GGA-PBEsol run on WMoS4, sheet, +6% uniaxial strain in its plane, at right angles to a shortest lattice vector, other dimensions held (remark: without LO-TO splitting) finished: top zone-centre optical mode = 444 1/cm
r2SCAN meta-GGA run on InScO3 (R3c, no. 161) (remark: without LO-TO splitting) finished: top zone-centre optical mode = 637 1/cm
PBE+D3(BJ) run on SnO2 (P6_3mc, no. 186), +3% biaxial strain in the (0001) plane (remark: without LO-TO splitting) finished: top zone-centre optical mode = 504 1/cm; vs lab value: unstrained SnO2 (rutile, P42/mnm): highest zone-centre phonon = 779.2 cm⁻¹ (powder, Raman)
DFT-LDA run on rock-salt NbC (remark: without LO-TO splitting) finished: top zone-centre optical mode = 552 1/cm; vs lab value: zone-centre TO phonon = 17 THz (zone-centre optical mode, TO and LO not distinguished)
PET-MAD-S 1.6+D3(BJ) (machine-learned potential) run on WMoSe4 (P-6m2), -1.5% biaxial strain in the (0001) plane (remark: without LO-TO splitting) finished: top zone-centre optical mode = 361 1/cm
PET-MAD-S 1.6+D3(BJ) (machine-learned potential) run on SnGeO4 (Cmmm, no. 65), +1.6% uniaxial strain along [100] (remark: without LO-TO splitting) finished: top zone-centre optical mode = 799 1/cm
MACE-MPA-0 (machine-learned potential) run on NbRu3O8 (R-3, no. 148) (remark: without LO-TO splitting) finished: top zone-centre optical mode = 598 1/cm
rev-vdW-DF2 run on β-WC (remark: without LO-TO splitting) finished: top zone-centre optical mode = 406 1/cm
GGA-PBE run on zircon-type ZrSiO4, -4.5% uniaxial strain along [110], other dimensions held (remark: without LO-TO splitting) finished: top zone-centre optical mode = 1025 1/cm; vs lab value: unstrained ZrSiO4 (zircon, tetragonal, I41/amd): highest zone-centre phonon = 1008 cm⁻¹ (Raman spectroscopy)
GGA-PBE run on zinc-blende GaAs (F-43m, no. 216), -4.5% uniaxial strain along [111] (remark: without LO-TO splitting) finished: top zone-centre optical mode = 269 1/cm; vs lab value: unstrained GaAs (F-43m): highest zone-centre phonon = 269.1 cm⁻¹ (polycrystal, 295 K, micro-Raman)
GGA-PBEsol run on SnSi4C5 (P3m1, no. 156), +1.5% uniaxial strain along [11-20] (remark: without LO-TO splitting) finished: top zone-centre optical mode = 911 1/cm
PET-OMat-S (machine-learned potential) run on HfMo (Pm-3m, no. 221), on the lattice of TiMo (remark: without LO-TO splitting) finished: top zone-centre optical mode = 219 1/cm
AM05 run on NaHgSc2Te4 (P4/mmm, no. 123) (remark: without LO-TO splitting) finished: top zone-centre optical mode = 220 1/cm
MACE-MPA-0 (machine-learned potential) run on Mo6CoPt (Pm-3, no. 200) (remark: without LO-TO splitting) finished: top zone-centre optical mode = 206 1/cm
SevenNet-0 (machine-learned potential) run on Pb2SnTiO6 (Amm2, no. 38) (remark: without LO-TO splitting) finished: top zone-centre optical mode = 669 1/cm
GGA-PBEsol run on CSi2N4 (P2_1/m, no. 11), +1% uniaxial strain along [010] (remark: without LO-TO splitting) finished: top zone-centre optical mode = 1197 1/cm